At the HSE06@PBE level, orthorhombic BaSrZr2O6 in Amm2 shows a calculated direct gap Eg,dir of 5.464 eV.
At the PBE+D3(BJ) level, tetragonal LiBO2 (-1.5% [001] uniaxial strain) shows a calculated direct gap Eg,dir of 7.539 eV. As measured, unstrained LiBO2 (P21/c) has an optical gap of 7.56 eV (vacuum-UV transmission cutoff).
According to PBE, SrCa3Hg2Sn2 in P-4m2 (+1.5% uniaxial strain along [001]) has a calculated direct gap Eg,dir of 0.200 eV.
At the r2SCAN level, tetragonal SrCdF4 in P4/mmm shows a calculated direct gap Eg,dir of 4.970 eV.
According to PBEsol+U, tetragonal PbTiO3 in P4mm ((001) plane strained biaxially by +0.8%) has a calculated direct gap Eg,dir of 2.305 eV.
At the PBEsol level, trigonal In2Ga5AlP8 in P3m1 (+2% [1-100] uniaxial strain) shows a calculated direct gap Eg,dir of 0.501 eV.
At the LAK level, a 2D form of ordered SnS0.5Se0.5 (uniaxial strain εyy = +1.6%, y in-plane and ⊥ shortest lattice vector) shows a calculated direct gap Eg,dir of 1.642 eV.
At the GW (G0W0 from PBEsol) level, Pb2AlTaO6 in P4/mmm shows a calculated direct gap Eg,dir of 2.857 eV.
At the PBE0@PBE level, rhombohedral Li8PbO6 in R-3 (uniaxial ε_[0001] = +1.6%, ε⊥ = 0) shows a calculated direct gap Eg,dir of 4.804 eV.
At the HSE06@PBE level, cubic Ca4Al6O13 in I-43m ((001) plane strained biaxially by -3%) shows a calculated direct gap Eg,dir of 5.561 eV.
According to PBEsol, CaPbSn2O6 in P4/mmm (on the lattice of CaPbTi2O6) has a calculated direct gap Eg,dir of 3.650 eV.
According to GW (G0W0 from PBE), SrAl2HfO6 in P4/mmm has a calculated direct gap Eg,dir of 4.392 eV.
At the PW91 level, tetragonal Pb2ZrSnO6 in P4/mmm shows a calculated direct gap Eg,dir of 2.444 eV.
At the PBEsol level, monoclinic In5AlN6 in Cm (at a pressure of 5 GPa) shows a calculated direct gap Eg,dir of 0.248 eV.
At the r²SCANh level, rhombohedral InGa2P3 in R3 shows a calculated direct gap Eg,dir of 1.934 eV.
According to PBEsol, a sheet of GeSe (-3% biaxial strain in its plane) (remark: doubtful: the k-points may have missed a band edge, or a crossing of bands) has a calculated direct gap Eg,dir of 0.629 eV.
At the LDA level, monoclinic Ge4S2SeTe in Pm ((001) plane strained biaxially by +2%, remaining dimensions unchanged) shows a calculated direct gap Eg,dir of 0.578 eV.
According to PBEsol, orthorhombic Pb2Hg3SeTe4 in Imm2 ([001], [100] shear strain component = +3.6%) has a calculated direct gap Eg,dir of 0.620 eV.
At the LDA level, AlBN2 in P-6m2 shows a calculated direct gap Eg,dir of 2.340 eV.
According to HSE06@PBE, rhombohedral CsTlPb2F6 in R3 has a calculated direct gap Eg,dir of 5.084 eV.
At the PBE0@PBE level, PbZnSe2 in P3m1 shows a calculated direct gap Eg,dir of 2.482 eV.
At the r²SCAN+D3(BJ) level, rhombohedral InGa4AlP6 in R3 ((0001) plane strained biaxially by +1%) shows a calculated direct gap Eg,dir of 1.584 eV.
At the HSE06@PBE level, HfSi5N8 in I-4 shows a calculated direct gap Eg,dir of 4.864 eV.
At the r2SCAN level, InGaAlAs3 in P3m1 shows a calculated direct gap Eg,dir of 0.444 eV.
At the LDA level, trigonal TiO2 in P3_121 (constrained to the GeO2 lattice) shows a calculated direct gap Eg,dir of 3.560 eV. When unstrained TiO2 (anatase, I41/amd) is measured, the smallest direct gap is 3.98 eV (experiment quoted from earlier work).
According to PBEsol, tetragonal HfO2 in P4_2/nmc (-2% [001] uniaxial strain) has a calculated direct gap Eg,dir of 4.544 eV. Experimentally, unstrained HfO2 (monoclinic, P21/c) has a smallest direct gap of 5.61 eV (powder, 300 K, diffuse reflectance).
At the r2SCAN level, Al5BAs6 in P3m1 shows a calculated direct gap Eg,dir of 0.463 eV.
At the GFN1-xTB (tight binding) level, 3R-MoSe2 ((0001) plane strained biaxially by +1%) (remark: doubtful: it relaxed to a cell whose proportions differ from the given one's by over 8%) shows a calculated direct gap Eg,dir of 1.111 eV. When unstrained MoSe2 (P63/mmc) is measured, the smallest direct gap is 1.57 eV (300 K, A exciton transition energy, exciton binding not added).
According to PBEsol, rhombohedral Al3Ga3WO12 in R3 has a calculated direct gap Eg,dir of 3.134 eV.
At the PBE level, orthorhombic ordered Cs0.75Rb0.25F in Cmmm (-0.75% [100] uniaxial strain) shows a calculated direct gap Eg,dir of 5.289 eV.
According to HSEsol, monoclinic AlTaAs2I2 in Pm (at a pressure of 1 GPa) has a calculated direct gap Eg,dir of 0.991 eV.
At the rev-vdW-DF2 level, rhombohedral Ga2CS in R3m (-2% [0001] uniaxial strain) shows a calculated direct gap Eg,dir of 1.174 eV.